DFT results

In7N2P3As2 [Cm], -1.5% biaxial strain in the (010) plane, other dimensions held | PBEsol | mean distance to the closest neighbouring atom: 2.364 angstrom | shortest As nearest-neighbour distance: 2.562 angstrom | first-shell As bond distance (max.): 2.607 angstrom
SnZnPbSe4 [I-4] | r²SCAN+rVV10 | hole conductivity effective mass (directional harmonic mean): 1.212 m_e
ferroelectric LiNbO3 [R3c], started as Cc | PBEsol | crystallographic density Dx: 4.673 g/cm^3 | mean distance to the closest neighbouring atom: 1.917 angstrom | lattice constant a: 5.133 angstrom | c lattice constant: 13.81 angstrom | minimum nearest-neighbour distance for Nb: 1.884 angstrom [experiment: density 4.64 g/cm³ (trigonal, X-ray density), a = 5.147, c = 13.862 Å (hexagonal)]
MgSiAs2O8 [Amm2] | HSE06@PBE | theoretical minimum direct band gap: 4.292 eV
Pd2PtNi5 [P4/mmm] | PBEsol | magnetic moment per atom: 0.55 Bohr magnetons per atom
Sn3N4 [I-43d] | PBEsol | theoretical E_gap: 0.30 eV [experiment: Sn3N4 (γ, spinel, Fd-3m): band gap 1.6 eV (direct, approximate)]
face-centered cubic W | rev-vdW-DF2 | average DOS within approximately ±0.2 eV of the Fermi level: 1.273 states/eV per atom | avg. Fermi velocity vF: 4.854 10⁵ m/s
NbHf3Se8 [C2/m] | LDA | theoretical E_gap: 0.00 eV
InBa2SbO6 [P4/mmm] | r2SCAN | crystallographic density Dx: 6.975 g/cm^3 | mean distance to the closest neighbouring atom: 2.184 angstrom | lattice constant a: 4.142 angstrom | c lattice constant: 8.425 angstrom | mean Sb-site bond distance (CN = 6): 2.020 angstrom [experiment: InBa2SbO6 (tetragonal): density 7.33 g/cm³]
FePC [R-3m] | rev-vdW-DF2 | ΔHf: 0.38 eV atom⁻¹
L12 Cu3Au [Pm-3m], at a pressure of 16 GPa | MACE-MPA-0 (machine-learned potential) | volume: 12.4 Å³/atom [experiment: Cu3Au (Pm-3m) at ambient pressure: volume 13.08 Å³/atom (diffraction)]
SrNa2GeS4 [I-42m], +3% uniaxial deformation along [001], cell otherwise fixed | r2SCAN | E_strain: 3.714 meV/atom | σ (uniaxial, tension positive): 1.644 GPa
perovskite CrLuO3, biaxially strained by +2% in the (001) plane | PBEsol (remark: not the ground state; doubtful) | E_strain: 9.065 meV/atom
AlGa3In2As6 [Cm] | r2SCAN | theoretical E_gap: 0.64 eV
GeSi9 [I-4m2] | r2SCAN (remark: doubtful: it includes the strain energy of another functional's geometry) | ΔHf: 0.00 eV atom⁻¹
Cd6S2Se3Te [P31m] | Stillinger-Weber (force field) | lowest q = 0 optical phonon frequency ν_opt (minus sign if imaginary): 74.25 cm⁻¹